TPSS predicts that Cd3SnTe4 (I4/mmm) (remark: doubtful: it includes the strain energy of another functional's geometry) has an energy of formation of -0.30 eV/atom. revPBE gives CaSnF6 (R-3) (keeping the CdSnF6 lattice) (remark: doubtful) a hole mass (harmonic mean over directions) of 9.033 m_e. r²SCAN gives Co6TiSiGe5 (P6mm) a calculated band gap of 0.00 eV. GGA-PBEsol gives hafnium silicate (R-3m) a calculated band gap of 5.25 eV. In the lab, HfSiO4 (amorphous) shows a band gap of 6.0 eV. SevenNet-l3i5 (machine-learned potential) predicts that MgCd2ZnO4 (P3m1) has a bulk modulus of 104 GPa. GGA-PBE gives ordered Ge0.3Si0.7 (R3m) (P = 3 GPa) a lattice constant a of 3.885 Å, a lattice constant c of 47.55 Å, a density of 3.322 g/cm³, a mean distance to the nearest neighbour of 2.364 Å, a shortest distance from Si to its first shell of neighbours of 2.342 Å and a longest distance from Si to its first shell of neighbours of 2.399 Å. GGA-PBE gives Ag2NiSn (Pm) a volume of 17.5 Å³/atom. HSE06@PBE predicts that Sn4S5Se3 (Cm) (-3% biaxial strain in the (001) plane) has a calculated smallest direct gap of 1.094 eV. As measured, unstrained SnS1.25Se0.75 (alloy, P-3m1) has an optical gap of 1.71 eV (300 K, piezoreflectance). GGA-PBEsol predicts that AuCoSn2 (P3m1) ((0001)-plane biaxial strain: +0.5%) has a calculated band gap of 0.00 eV. GGA-PBEsol gives WRuIrCo (Pmmm) a lattice constant a of 3.711 Å, a lattice constant b of 3.735 Å, a lattice constant c of 3.816 Å, a density of 16.83 g/cm³, a mean distance to the nearest neighbour of 2.633 Å and a shortest distance from Ir to its first shell of neighbours of 2.633 Å. GGA-PBEsol gives lanthanum diantimonide (Cmcm) ((001)-plane biaxial strain: +1%) a volume of 28.7 Å³/atom. GGA-PBEsol gives CoPt3Cu3 (Imm2) ((001)-plane biaxial strain: +0.75%) a volume of 13.1 Å³/atom. mBJ predicts that Li6ZnO4 (P42/nmc) (+1.5% biaxial (001) strain at constant perpendicular cell length) has a calculated smallest direct gap of 5.447 eV. GGA-PBEsol gives La-123 (Pmmm) (uniaxial [001] strain of +2%) a longest distance from La to its first shell of neighbours of 2.502 Å. optB88-vdW predicts that TaCu (C2/m) has a calculated band gap of 0.00 eV. SevenNet-l3i5 (machine-learned potential) predicts that β-Si3N4 (P63/m) (started as P63/m) has a volume of 10.6 Å³/atom. As measured, it has a volume of 10.40 Å³/atom (295 K, diffraction).